Within GGA-PBEsol, tetragonal Pt5PdCo2 (I4/mmm, tetragonal) (+2.4% strain along [001], no Poisson relaxation) is found to have a magnetic moment of 0.73 μB/atom.
Within HSE, monoclinic Ni6Co2FeMn (Pm, monoclinic) (remark: doubtful: the cell isn't fully relaxed) is found to have a magnetic moment of 1.66 μB/atom.
cubic CoIrMnGe (F-43m, cubic) (under 6 GPa pressure) was studied in WC, where its magnetic moment equals 1.25 μB/atom.
rhombohedral RhNaF6 (R-3, rhombohedral) (-1.6% equibiaxial strain in (0001)) was studied in r²SCAN, where its magnetic moment equals 0.25 μB/atom.
Within WC, cubic NiRhP (F-43m, cubic) (in the CuNiP lattice) is found to have a magnetic moment of 0.00 μB/atom.
Within r2SCAN+SOC, tetragonal Cr2SrC2 (I4/mmm, tetragonal) is found to have a magnetic moment of 0.80 μB/atom.
Within r²SCAN, trigonal TiCrSi3C5 (P3m1, trigonal) (+0.5% equibiaxial strain in (0001)) is found to have a magnetic moment of 0.20 μB/atom.
Within rVV10, monoclinic FeMn2CrTi2 (C2/m, monoclinic) (remark: doubtful) is found to have a magnetic moment of 0.44 μB/atom.
Within MS-B86bl, triclinic CuGeF6 (P-1, triclinic) (-1.5% equibiaxial strain in (001)) is found to have a magnetic moment of 0.12 μB/atom.
orthorhombic In2AlCo4Ge (Pmmm, orthorhombic) (biaxially strained by +4.5% in the (001) plane, cell otherwise fixed) was studied in GAM, where its magnetic moment equals 0.40 μB/atom.
trigonal Mn2PbO6 (P-31m, trigonal) was studied in LDA (remark: not the ground state), where its magnetic moment equals 0.64 μB/atom.
PbRuTeO6 (P312) (at 10 GPa) was studied in LAK, where its magnetic moment equals 0.22 μB/atom.
Within AM05, CoCu (Amm2) is found to have a magnetic moment of 0.78 μB/atom.
Within AM05, tetragonal Ga2ZnV (P4/mmm, tetragonal) is found to have a magnetic moment of 0.10 μB/atom.
Within PBEsol+SOC, monoclinic Mn2Mg2S3Te (Pm, monoclinic) is found to have a magnetic moment of 0.00 μB/atom.
Cu2SnSiO6 (Pmm2) (+1.5% shear strain between [100] and [010]) was studied in r²SCAN (remark: not the ground state; doubtful: it relaxed to a cell whose proportions differ from the given one's by over 8%), where its magnetic moment equals 0.20 μB/atom.
rhombohedral NiPdF6 (R-3, rhombohedral) was studied in LDA+U+SOC, where its magnetic moment equals 0.25 μB/atom. Measurements on it find a saturation moment per atom of 0.177 μB (LiSbF6 type, 4.2 K, magnetization vs 1/H).
tetragonal Zn4Ni3Hf (I4/mmm, tetragonal) (in the HfTi3Zn4 lattice) was studied in PBEsol+SOC, where its magnetic moment equals 0.02 μB/atom.
Within HSE12s, tetragonal AlCo3V2 (P4/mmm, tetragonal) is found to have a magnetic moment of 0.86 μB/atom.
Within HISS, hexagonal PdCeSb (P63/mmc, hexagonal) is found to have a magnetic moment of 0.34 μB/atom. When PdCeSb (hexagonal) is measured, the saturation moment per atom is 0.4 μB (4.2 K, magnetization isotherm).
rhombohedral HgMn3S2Se2 (R3m, rhombohedral) was studied in optB86b-vdW (remark: not the ground state), where its magnetic moment equals 1.87 μB/atom.
Within HSEsol, tetragonal Ru2TbB2 (I4/mmm, tetragonal) (-1.5% strain along [110], no Poisson relaxation) is found to have a magnetic moment of 1.23 μB/atom.
rhombohedral HfMnO3 (R-3, rhombohedral) (in the MnPtO3 lattice) was studied in GGA-PBEsol, where its magnetic moment equals 0.00 μB/atom.
Within GGA-PBEsol, monoclinic Gd2Si2O7 (C2/m, monoclinic) (under 10 GPa pressure) is found to have a magnetic moment of 1.27 μB/atom.
tetragonal perovskite RuSrO3 (I4/mcm, tetragonal) was studied in TASK, where its magnetic moment equals 0.41 μB/atom. Experiment gives RuSrO3 (orthorhombic perovskite, Pnma) a saturation moment per atom of 0.32 μB (single crystal, magnetization).
hexagonal VTe2 (P-6m2, hexagonal) (+2% equibiaxial strain in (0001)) was studied in LDA, where its magnetic moment equals 0.31 μB/atom.
MnAg2 (P4/nmm) was studied in PBEsol+SOC (remark: not the ground state), where its magnetic moment equals 1.11 μB/atom.
Within BLYP, trigonal OsBaAsO6 (P312, trigonal) (remark: not the ground state) is found to have a magnetic moment of 0.11 μB/atom.
Within AM05, orthorhombic Co6VTa (Cmmm, orthorhombic) (remark: doubtful) is found to have a magnetic moment of 0.57 μB/atom.
V3S5Se (P3m1) was studied in PBEsol+SOC, where its magnetic moment equals 0.24 μB/atom.
tetragonal Mn3Al2Hf (P4/mmm, tetragonal) was studied in HSE, where its magnetic moment equals 1.84 μB/atom.
rhombohedral Cu3Co (R-3m, rhombohedral) (in the CoPt3 lattice) was studied in LDA, where its magnetic moment equals 0.43 μB/atom.